Calculated properties

1. InGaNAs (I2_12_12_1), aluminum substitutional on indium, site fraction 1/8: PBE+D3(BJ) (remark: doubtful: the cell isn't fully relaxed) substitution energy -1.18 eV
2. sinoite (disilicon dinitride oxide), (110) face, film thickness 14.0 Å: MACE-MPA-0 (machine-learned potential) surface energy 1.80 J/m2
3. ordered CoGe0.5Si0.5(100) slab (P2_1), film thickness 4.5 Å: PET-OMat-S (machine-learned potential) surface energy 1.41 J/m2
4. cesium triiodide (CsI3) (Pnma), (001) face, film thickness 10.1 Å: r²SCAN ionization energy 6.17 eV
5. 2H-TaS2 (P63/mmc), sheet, 2 layers: PBE+D3(BJ) cleavage energy 0.54 J/m2
6. Pt6SiGe2 (P-6): PET-OMat-S (machine-learned potential) volume 15.6 Å³/atom
7. CdCl2-type cobalt(II) chloride (R-3m), two-dimensional (2D) nanosheet, layer count 4: rVV10 electron affinity 6.08 eV
8. yttrium niobate (YNbO4) (P2_1), (100) face, film thickness 5.1 Å: rSCAN theoretical smallest direct gap 3.245 eV; vs measured: YNbO4 (C2/c): optical gap 4.4 eV (at an unstated temperature, from Tauc plots of transmittance, on a single crystal)
9. InAs (Imm2), neutral In-on-As antisite, under +2.25% of biaxial strain in the (110) plane, 32-atom cell: r2SCAN+rVV10 theoretical gap between filled and empty levels 0.079 eV
10. Ag, (001) film, about 10 Å thick, with Fe for the outermost Ag: PBE net magnetic moment 1.24 μB/atom
11. Ta2Si, (101) film, about 10 Å thick, with Ni for the outermost Si: r²SCAN density of states within about 0.2 eV of the Fermi level 0.916 states/eV per atom
12. ordered Ge0.25Si0.75O2 (P2/m), neutral silicon on the germanium site, cell size N_atoms = 48: r²SCAN mean outward shift of the defect site's first shell of neighbours -0.070 Å, largest shift of a host atom 0.080 Å